Task: estimate the PET-OMAD-S (machine-learned potential) result for Pb1 Si1 Sn2 in R3m.
Answer: Hill shear modulus 16.58 GPa, E$_{VRH}$ 44.00 GPa, single-crystal elastic constant C11 66.05 GPa, single-crystal elastic constant C12 29.85 GPa, single-crystal elastic constant C13 28.42 GPa and single-crystal elastic constant C33 75.88 GPa

Task: estimate the PBEsol result for InSb-I.
Answer: Hill shear modulus 20.68 GPa, E$_{VRH}$ 53.38 GPa, single-crystal elastic constant C11 60.97 GPa, single-crystal elastic constant C12 33.34 GPa, single-crystal elastic constant C44 27.09 GPa and Poisson's ratio (Voigt–Reuss–Hill average) 0.291
Experimentally, InSb (F-43m) has a shear modulus of 22.1 GPa (isotropic average of measured elastic constants), a Young's modulus of 61.9 GPa (zincblende, isotropic polycrystal average), a C11 of 68.47 GPa (zincblende, 298 K), a C12 of 36.7 GPa (zincblende, 298 K), a C44 of 30.19 GPa (single crystal, 298 K) and a Poisson's ratio of 0.298 (isotropic average of measured elastic constants).

Task: estimate the MACE-MPA-0 (machine-learned potential) result for As2 Mg1 O6 in Cmmm.
Answer: Hill shear modulus 93.32 GPa, E$_{VRH}$ 230.8 GPa, relative energy E$_{rel}$ (reference: P42/mnm ordering) 34.32 meV atom⁻¹, Poisson's ratio (Voigt–Reuss–Hill average) 0.237, v$_L$ (polycrystal) 7.428 km/s and aggregate shear-wave velocity V$_S$ 4.362 km/s

Task: estimate the r²SCAN result for Ga1 O4 Ta1 in I4$_1$/amd.
Answer: Hill shear modulus 85.28 GPa, E$_{VRH}$ 230.4 GPa, single-crystal elastic constant C11 461.5 GPa, single-crystal elastic constant C12 124.7 GPa and single-crystal elastic constant C13 164.4 GPa

Task: estimate the PET-MAD-S 1.6 (machine-learned potential) result for Al1 As2 Ga3 Sb2 in Cm.
Answer: Hill shear modulus 32.74 GPa and E$_{VRH}$ 82.11 GPa

Q: What does CHGNet 0.3.0 (machine-learned potential) give for gamma′-NbCo$_3$?
A: The Hill shear modulus is 61.34 GPa, the E$_{VRH}$ is 167.8 GPa, the single-crystal elastic constant C11 is 255.1 GPa, the single-crystal elastic constant C12 is 189.4 GPa, the single-crystal elastic constant C44 is 93.11 GPa and the Poisson's ratio (Voigt–Reuss–Hill average) is 0.368.

Q: What does PET-OMat-S (machine-learned potential) give for Cd1 Se1 Te3 Zn3 in P4/mmm?
A: The Hill shear modulus is 25.83 GPa, the E$_{VRH}$ is 66.69 GPa, the single-crystal elastic constant C11 is 94.78 GPa, the single-crystal elastic constant C12 is 28.35 GPa, the single-crystal elastic constant C13 is 32.32 GPa and the single-crystal elastic constant C33 is 103.5 GPa.

Task: estimate the MACE-MPA-0 (machine-learned potential) result for Mo1 N2 Nb1 in P6$_3$/mmc.
Answer: Hill shear modulus 181.8 GPa, E$_{VRH}$ 477.1 GPa, single-crystal elastic constant C11 666.8 GPa, single-crystal elastic constant C12 312.6 GPa, single-crystal elastic constant C13 249.5 GPa and single-crystal elastic constant C33 869.4 GPa

Task: estimate the PBEsol result for Sn2SbCl in P-6m2.
Answer: Hill shear modulus 12.60 GPa, E$_{VRH}$ 34.25 GPa, single-crystal elastic constant C11 54.73 GPa, single-crystal elastic constant C12 31.48 GPa, single-crystal elastic constant C13 35.99 GPa and single-crystal elastic constant C33 47.29 GPa

Task: estimate the revPBE result for cinnabar-type HgTe.
Answer: Hill shear modulus 9.29 GPa, E$_{VRH}$ 24.59 GPa, single-crystal elastic constant C11 35.32 GPa, single-crystal elastic constant C12 16.13 GPa and single-crystal elastic constant C13 16.18 GPa
As measured, HgTe (F-43m) has a shear modulus of 14.7 GPa and a Young's modulus of 39.4 GPa (290 K, Hill average from single-crystal stiffnesses).

Task: estimate the PET-OMat-S (machine-learned potential) result for Au1 Ni3 in Pmmm.
Answer: Hill shear modulus 55.99 GPa, E$_{VRH}$ 152.1 GPa, Poisson's ratio (Voigt–Reuss–Hill average) 0.358, v$_L$ (polycrystal) 4.543 km/s, aggregate shear-wave velocity V$_S$ 2.134 km/s and Debye temperature from elastic constants 307.4 K

Task: estimate the PET-MAD-S 1.6 (machine-learned potential) result for Au1 Pd1 Sn8 in C222.
Answer: Hill shear modulus 18.96 GPa and E$_{VRH}$ 50.92 GPa

Task: estimate the MACE-MPA-0+D3(BJ) (machine-learned potential) result for fluorite TiO2 in Fm-3m.
Answer: Hill shear modulus 97.16 GPa, E$_{VRH}$ 258.7 GPa, total-energy difference E − E_P3121 90.29 meV atom⁻¹ and Poisson's ratio (Voigt–Reuss–Hill average) 0.331
When TiO2 (rutile, P42/mnm) is measured, the shear modulus is 113.1 GPa, the Young's modulus is 283 GPa (ceramic) and the Poisson's ratio is 0.277 (single crystal, 298 K, Hill average from single-crystal constants, ultrasonic pulse).

Q: What does PBE give for Hg1 S1 Se1 Zn1 in Pmm2?
A: The Hill shear modulus is 20.39 GPa, the E$_{VRH}$ is 54.30 GPa, the Poisson's ratio (Voigt–Reuss–Hill average) is 0.331, the v$_L$ (polycrystal) is 3.603 km/s, the aggregate shear-wave velocity V$_S$ is 1.809 km/s and the Debye temperature from elastic constants is 206.2 K.

Q: What does PET-MAD-S 1.6 (machine-learned potential) give for Al1 Ga3 P4 in P-4m2?
A: The Hill shear modulus is 48.85 GPa, the E$_{VRH}$ is 121.4 GPa, the single-crystal elastic constant C11 is 153.3 GPa, the single-crystal elastic constant C12 is 25.95 GPa, the single-crystal elastic constant C13 is 56.80 GPa and the single-crystal elastic constant C33 is 122.8 GPa.

Task: estimate the SevenNet-l3i5 (machine-learned potential) result for Cd5 S4 Se1 in C2/m.
Answer: Hill shear modulus 28.38 GPa, E$_{VRH}$ 74.72 GPa, Poisson's ratio (Voigt–Reuss–Hill average) 0.317, v$_L$ (polycrystal) 4.216 km/s, aggregate shear-wave velocity V$_S$ 2.184 km/s and Debye temperature from elastic constants 261.9 K